Calculated properties

With revPBE, we obtain for InVO4 (indium vanadate) in Cmcm, no. 63 a volume of 14.5 Å³/atom. In the lab, it shows a volume of 13.53 Å³/atom (diffraction).
With optB88-vdW, we obtain for SnPbSi3CGe4 in Cm, no. 8 a volume of 22.8 Å³/atom.
Calculations on V2TaNbO8 in Pm, no. 6 with DFT (LDA) yield a volume of 10.5 Å³/atom.
Calculations on SrGaAl2As in P3m1, no. 156 with SevenNet-l3i5 (machine-learned potential) yield a volume of 24.1 Å³/atom.
With DFT-PBEsol, we obtain for Al3B5N8 in Cm, no. 8 a volume of 7.5 Å³/atom.
Calculations on Mn2PtNi9 in Cmmm, no. 65 with DFT-PBEsol yield a volume of 11.1 Å³/atom.
With PBE+D3, we obtain for Zn2GeSiN4 in Pc, no. 7 a volume of 11.1 Å³/atom.
Calculations on Ni2AsBi in P-6m2, no. 187 with DFT-r2SCAN yield a volume of 16.7 Å³/atom.
With Stillinger-Weber (force field), we obtain for Cd6Se3TeS2 in Cm, no. 8 a volume of 27.7 Å³/atom.
With MACE-MPA-0 (machine-learned potential), we obtain for HfZrO4 (HZO) in P21, no. 4 a volume of 11.5 Å³/atom.
Calculations on Mg2Sc2AlGaO8 in Pm, no. 6 with DFT (LDA) yield a volume of 10.7 Å³/atom.
Calculations on TaAs (tantalum arsenide) in P-6m2, no. 187 with PET-OMat-S (machine-learned potential) yield a volume of 17.6 Å³/atom.